Calculated properties

| Crystal | Space group | Theory | Result | experiment |
|---|---|---|---|---|
| SrCaCdPb | F-43m | r²SCAN | formation energy per atom -0.58 eV/atom | - |
| alpha-scandium oxide hydroxide | - | r2SCAN+rVV10 | formation energy per atom -2.86 eV/atom | ScO(OH) (orthorhombic): formation enthalpy -1093.3 kJ/mol (298 K) |
| La4Mn3O12 | Im-3m | r²SCAN | volume 11.8 Å³/atom | - |
| Zn2(BO3)(OH) | P21 | r²SCAN | electronic contribution to the dielectric constant from r2SCAN 2.72 | - |
| Na3Co2O5 | C2/m | r2SCAN+U | crystallographic density Dx 4.56 g/cm^3; ΔE vs. competing phases 43 meV atom⁻¹ | - |
| ZrHg3GeTe | P4/nmm | r²SCAN | crystallographic density Dx 9.72 g/cm^3; E_coh 2.65 eV/atom; DOS(EF) 0.19 per eV per atom | - |
| NiPtF6 | P-31c | GGA-PBE | max. atomic moment 1.60 Bohr magnetons; magnetization 0.00 T; energy of the lowest non-ferromagnetic order relative to the ferromagnetic state -13 meV per magnetic atom | NiPtF6 (LiSbF6 type, R-3): saturation moment per atom 0.136 μB (4.2 K, magnetization vs 1/H) |
| Rb2K2BeP2 | R-3m | HSEsol | calculated bandgap 1.62 eV | - |
| Cr2ClF5 | I41md | r2SCAN+U | volume 17.8 Å³/atom | - |
| ScMo2N4 | Pnnm | r²SCAN | volume 11.3 Å³/atom | - |
| iron sesquioxide | Imma | r2SCAN+U | calculated bandgap 1.62 eV | Fe2O3 (hematite, R-3c): band gap 2.2 eV |
| CH2SCl4 | P-1 | r2SCAN+D4 | net spin moment 0.00 Bohr magnetons per atom | - |
| La2MgSb4 | I-4m2 | r²SCAN | volume 31.1 Å³/atom | - |
| double perovskite La2NiRuO6 | - | r²SCAN | formation energy per atom -2.51 eV/atom | - |
| Ba2AuTl | Cmcm | r²SCAN | volume 35.1 Å³/atom | - |
| Zr2PbB2 | P-6m2 | r²SCAN | formation energy per atom -0.77 eV/atom | - |
| ZrSi3C4 | P3m1 | GGA-PBE | net spin moment 0.00 Bohr magnetons per atom | - |
| Li7Mg2F11 | P1 | r²SCAN | crystallographic density Dx 2.76 g/cm^3; ΔE vs. competing phases 38 meV atom⁻¹; E_coh 4.54 eV/atom | - |
| NaSb(BF4)F3 | P1 | GGA-PBE | crystallographic density Dx 2.46 g/cm^3; E_coh 4.48 eV/atom | - |
| EuBeSi2N4 | P-62c | r²SCAN | crystallographic density Dx 4.74 g/cm^3; ΔE vs. competing phases -43 meV atom⁻¹; E_coh 5.74 eV/atom | - |
| HfRuTe | F-43m | HSE | calculated smallest direct gap 0.75 eV | - |
| Y3AgRh2Te4 | I-42d | r2SCAN+rVV10 | net spin moment 0.00 Bohr magnetons per atom | - |
| L10-ordered FeAu | - | r2SCAN with spin-orbit coupling in second variation | orbital magnetic moment of the most magnetic atom (r2SCAN) 0.028 Bohr magnetons | - |
| germanium monotelluride | P63mc | r2SCAN+D4 | volume 29.6 Å³/atom | GeTe (Fm-3m): volume 27.27 Å³/atom (diffraction) |